Simulation summary

## InO (space group I4/mmm)
r2SCAN results
calculated bandgap energy: 1.05 eV

## HgSiF6 (space group R-3)
HSE06 results
calculated bandgap energy: 5.28 eV

## KSrSb (space group F-43m, no. 216)
DD-RSH-CAM results
calculated bandgap energy: 2.17 eV

## AlB<sub>4</sub>N<sub>5</sub> (space group I-4m2, no. 119)
M06-2X results
calculated bandgap energy: 7.61 eV

## LiLa<sub>2</sub>CuO<sub>2</sub>S<sub>2</sub> (space group P-4m2, no. 115), under biaxial strain of +1.6% in the (100) plane, other dimensions fixed
evGW0@r²SCAN results
calculated bandgap energy: 3.58 eV

## TaMo<sub>3</sub>C<sub>2</sub>N<sub>2</sub> (space group P3m1, no. 156)
PBEsol+DMFT results
calculated bandgap energy: 0.00 eV

## SeF<sub>6</sub> (space group Im-3m, no. 229), P = 8 GPa
HSE06+D3 results
calculated bandgap energy: 7.05 eV

## BaCu2HfS4 (space group I222), -1.2% uniaxial strain along [100]
DD-RSH-CAM results
calculated bandgap energy: 3.07 eV

## BiInS3 (space group P21/m), +0.8% biaxial strain in the (010) plane
HSE06 results
calculated bandgap energy: 2.04 eV
experiment: BiInS3 (Pnma): band gap 1.3 eV (film, 500 nm, optical absorption)

## Na<sub>2</sub>Mg<sub>2</sub>SbBi (space group P4mm, no. 99)
HSE06 results
calculated bandgap energy: 1.22 eV

## WAlO<sub>4</sub> (space group Cmmm, no. 65), +2% (001) biaxial strain
r²SCAN-L results
calculated bandgap energy: 0.00 eV

## Te<sub>4</sub>Sb<sub>3</sub>AsCl<sub>4</sub> (space group Cm, no. 8), under biaxial strain of -3% in the (001) plane, other dimensions fixed
HLE17 results
calculated bandgap energy: 1.02 eV

## Hf<sub>3</sub>ZrCN<sub>3</sub> (space group Pm-3m, no. 221), +1.6% (110) biaxial strain
r2SCAN results
calculated bandgap energy: 0.00 eV

## BaPb2Br5Cl (space group Cm)
HSE06 results
calculated bandgap energy: 4.21 eV

## LiSbAs2 (space group I-42d)
HSE06 results
calculated bandgap energy: 1.28 eV

## GaAl6BN8 (space group P-4m2), +1% biaxial strain in the (001) plane
HSE06 results
calculated bandgap energy: 4.36 eV